First-principles data

compound, space group, case, theory, remark, result, experiment
magnesium boron nitride (Mg₃BN₃), No. 194, ε_biax = +0.75% in the (0001) plane, r2SCANh, -, calculated min. direct gap 2.421 eV; energy relative to the unstrained structure 0.968 meV/atom; mean biaxial stress (tension positive) 1.661 GPa, -
Rb₂PdF₂Br₂, No. 25, -, HSE, -, calculated min. direct gap 2.743 eV, -
SiGe, P-6m2, at 1.5 GPa, mTASK, -, calculated min. direct gap 1.558 eV, -
chalcopyrite copper aluminum sulfide, -, uniaxial strain ε = +2% along [001], HISS, -, calculated min. direct gap 3.775 eV, "unstrained CuAlS2 (I-42d): band gap = 3.49 eV (300 K, optical)"
Sr₂LaTaO₆, No. 148, same cell size and shape as Ca₂LaTaO₆, r²SCAN, -, calculated min. direct gap 4.709 eV, -
Mg₃Hg₂SSe₄, No. 160, -, LDA, doubtful: the gap is so narrow that the bands may be crossed or inverted, calculated min. direct gap 0.075 eV, -
SnSi3, Pmmn, -1.5% biaxial strain in the (010) plane, LDA, doubtful: the gap is so narrow that the bands may be crossed or inverted, calculated min. direct gap 0.211 eV, -
ordered PbS₀.₄Se₀.₆, No. 139, ε_biax = -1.5% in the (001) plane, HSE, -, calculated min. direct gap 0.648 eV; energy relative to the unstrained structure 5.930 meV/atom; mean biaxial stress (tension positive) -2.335 GPa, -
NaIn₂I₃, No. 71, ε_biax = -1.5% in the (010) plane, HSE, -, calculated min. direct gap 2.435 eV, -
OsAsSb, No. 31, -, GGA-PBEsol, -, calculated min. direct gap 0.849 eV, -
LaNiBi, No. 216, -, LDA, -, calculated min. direct gap 0.834 eV, -
rhombohedral barium titanium oxide, No. 160, uniaxial strain ε = +0.5% along [11-20], HSE, -, calculated min. direct gap 4.108 eV, "unstrained BaTiO3 (tetragonal, P4mm): smallest direct gap = 3.05 eV (single crystal, 298 K, from k^2 extrapolation, optical absorption edge)"
Sn2SiGe3, Cm, -, HSE, -, calculated min. direct gap 0.388 eV; Voigt–Reuss–Hill shear modulus 44.48 GPa; Young's modulus E in the Hill approximation 108.2 GPa; Hill-averaged Poisson ratio 0.216; Vickers hardness (empirical model) 6.716 GPa; polycrystalline longitudinal sound velocity 4.893 km s⁻¹, -
Ba4SeTe3, Pmmm, -0.8% biaxial strain in the (001) plane, HSE, -, calculated min. direct gap 2.327 eV, -
AlScIn₂N₄, No. 65, -, WC, -, calculated min. direct gap 1.005 eV, -
Rh4Bi4Se3S, R3, "+1.6% uniaxial strain along [11-20], other dimensions held", HSE, -, calculated min. direct gap 1.232 eV, -
Sn2TiS6, C2/m, -, vdW-DF2, doubtful: the gap is so narrow that the bands may be crossed or inverted, calculated min. direct gap 0.261 eV, -
Na₂SnGeCl₆, No. 146, uniaxial strain ε = -0.5% along [1-100], PBEsol0, -, calculated min. direct gap 5.354 eV, -
Mg₅ZnO₆, No. 187, ε_biax = +1% in the (11-20) plane, DD-r2SCANH, -, calculated min. direct gap 6.103 eV, -
Lu₂Ga₂P₂SbAs, No. 3, same cell size and shape as In₂Ga₂P₂SbAs, N12, -, calculated min. direct gap 0.581 eV, -
calcium peroxide (CaO₂), No. 15, "+3% [010] uniaxial strain, lateral dimensions fixed", HSE, -, calculated min. direct gap 5.305 eV, -
HfSe3, P21/m, "+1.5% uniaxial strain along [010], other dimensions held", rVV10, -, calculated min. direct gap 0.567 eV, -
CaMg₅Se₆, No. 12, -, HSE, -, calculated min. direct gap 3.379 eV, -
Ge4Sn2SeTe5, P3m1, -, DD-r2SCANH, -, calculated min. direct gap 0.853 eV, -